DFT results

As measured, BiGaO3 (Pcca) has a = 5.416, b = 5.133, c = 9.937 Å (time-of-flight neutron powder diffraction, on the paper's own axes). HSE06 predicts that BiGaO3 (Pcca) has a unit-cell edge length a of 5.440 Å, a lattice constant b of 5.124 Å and a unit-cell parameter c of 10.06 Å.
LDA predicts that an isolated sheet of SnPt₂O₆ has an E_vac − E_VBM of 7.27 eV.
WC predicts that a (110)-oriented Co₄Pt₅Zn surface (P4/mmm) (7.6 Å thick layer) (remark: doubtful: it includes the strain energy of another functional's geometry) has a surface energy γ of 2.58 J/m2.
HSE06 predicts that the (110) surface of CsO (Cmce) (13.3 Å film) has a theoretical smallest valence-to-conduction band gap at the same k-point of 1.948 eV.